DFT results

Task: estimate the DFT-LDA result for a neutral Ga-on-As antisite in Ga4N2PAs (Pm) (32-atom cell).
Answer: density of electronic states g(E) within roughly 0.4 eV on either side of the Fermi level 0.114 states/eV per atom

Q: What does HSEsol+SOC give for a (100)-oriented surface of SrB2C2 (P4/mbm, tetragonal) (t_film = 13.5 Å)?
A: The theoretical band gap is 0.43 eV.

Q: What does HSE give for a (101)-oriented surface of ScZr4Cu (P4/mmm, tetragonal) (t_film = 12.3 Å)?
A: The density of electronic states g(E) within roughly 0.2 eV on either side of the Fermi level is 0.835 states/eV per atom.

Task: estimate the DFT-LDA result for a neutral V_Ga center (site 2 of 6) in Ga8As3Sb5 (Amm2, orthorhombic) (supercell of 32 atoms).
Answer: theoretical HOMO-LUMO energy gap ΔEHL 0.000 eV

Q: What does r²SCAN give for a neutral Y vacancy in YScN2 (R-3m) (28-atom cell) (remark: doubtful: the moment doesn't fit the electron count, so bands are partly filled on this k-mesh)?
A: The M_tot per cell is 2.325 Bohr magnetons and the maximum site-projected spin moment is 0.307 Bohr magnetons.

Task: estimate the OFR2 result for a neutral U_W center in UWB4 (Cmmm, orthorhombic) (supercell of 24 atoms).
Answer: density of electronic states g(E) within roughly 0.4 eV on either side of the Fermi level 0.704 states/eV per atom, spin polarisation in the vicinity of the Fermi level 4.38 % and maximum site-projected spin moment 1.154 Bohr magnetons

Q: What does MACE-MPA-0 (machine-learned potential) give for Au2SnBi2 (P21/m, monoclinic)?
A: The G_Hill is 7.88 GPa, the aggregate Young's modulus Y (VRH) is 22.40 GPa, the VRH Poisson's ratio is 0.421, the longitudinal wave speed cL in a polycrystal is 2.264 km/s, the S-wave velocity of the polycrystalline material is 0.836 km/s and the Debye temperature ΘD from the average sound velocity is 93.71 K.

Q: What does WC give for Li2MgZrSe4 (P2/m, monoclinic) (remark: doubtful: it includes the strain energy of another functional's geometry)?
A: The ΔHf is -1.33 eV/atom.

Q: What does GGA-PBEsol give for an As_Ge center (site 1 of 3) in Sn3Ge3Si10 (Cm, monoclinic) (1 of 6 replaced)?
A: The density of electronic states g(E) within roughly 0.4 eV on either side of the Fermi level is 0.171 states/eV per atom.

Task: estimate the GGA-PBEsol result for a F_B center (site 2 of 6) in Na3B20 (P2/m, monoclinic) (1 of 40 replaced).
Answer: ΔE_sub 0.62 eV

Q: What does vdW-DF3-opt2 give for a Bi_In center in WZ indium phosphide (1 of 24 replaced)?
A: The theoretical largest spacing between adjacent energy levels near the Fermi level is 0.268 eV and the theoretical HOMO-LUMO energy gap ΔEHL is 0.268 eV.
Measurements on InP (P63mc) find a band gap of 1.42 eV (nanostructure, 300 K, photoluminescence).

Q: What does PET-OMAD-S+D3(BJ) (machine-learned potential) give for Bi7SbS12 (Pm, monoclinic)?
A: The ΔHf is -0.53 eV/atom.

Q: What does r²SCAN give for a Bi_Si center (next to 6 Ti) in WTi5C4Si2 (P3m1, trigonal) (1 of 8 replaced)?
A: The a-axis lattice constant is 3.088 Å, the c is 17.64 Å, the avg. dopant–NN distance (6 neighbors) is 2.812 Å and the volume change per atom is 1.774 %.

Task: estimate the r²SCAN result for the (10-10) surface of CdZn2Se3 (P31m) (18.4 Å film).
Answer: theoretical band gap 1.85 eV

Q: What does HSE give for a neutral V_Mg center in MgScCu2Ga2 (P-3m1, trigonal) (supercell size: 36 atoms, reference: pure elements) (remark: doubtful: it includes the strain energy of another functional's geometry)?
A: The energy of formation is 2.04 eV.

Task: estimate the GGA-PBEsol result for a (010)-oriented surface of AuSbS2 (P-1, triclinic) (t_film = 11.6 Å).
Answer: surface energy 0.35 J m⁻²